Simulation summary

HSE06 predicts that Co2FeGa (space group P4/mmm) (at the lattice parameters of Co2FeAl) has a magnetic moment per atom of 1.4 μB per atom. In the lab, unstrained Co2FeGa (Fm-3m) shows a saturation moment per atom of 1.292 μB.